compound; symmetry; functional; remark; result; expt.
cesium aluminum chloride (CsAlCl4); Pnma, #62; r2SCAN+rVV10; -; formation energy -2.14 eV/atom; -
I3IrTe6; R-3c, #167; perturbation theory (r2SCAN); -; electronic permittivity, as AMSET was given it 12.4; -
OTa6 (010) surface; C2/m, #12; r²SCAN; -; surface energy 2.32 J/m2; -
Bi2FeO6; P321, #150; r2SCAN+U; -; volume 12.9 Å³/atom; -
AsIn4P3; I-42m, #121; HSE06 with spin-orbit coupling where it matters, averaged at 300 K, over all directions; -; mean hole mass in HSE06 0.50 mₑ; -
Ca2Cu6La; P6/mmm, #191; r2SCAN, from the Fermi surface; -; mean plasma frequency 4.67 eV; -
CrGe3Ti4; P-31m, #162; r²SCAN; -; volume 15.3 Å³/atom; -
copper disulphide (CuS2); Pnnm, #58; r2SCAN+rVV10; -; bulk modulus 92 GPa; CuS2 (Pa-3): bulk modulus 98.8 GPa (powder, X-ray diffraction to 7 GPa)
NdBrF2; P21/m; HSE06; 4f levels left out; computed band gap 5.64 eV; -
C4NbTa3; Cmmm, #65; r²SCAN; -; volume 11.2 Å³/atom; -
Ga2Se2Te (010) surface; Cc, #9; r2SCAN+rVV10; -; ionization potential 4.99 eV; -
SSiTh2; I41/amd, #141; r²SCAN; -; "density 8.46 g/cm³; energy above competing phases -11 meV/atom; cohesive energy 6.31 eV/atom; states at Fermi level 0.62 per eV per atom"; -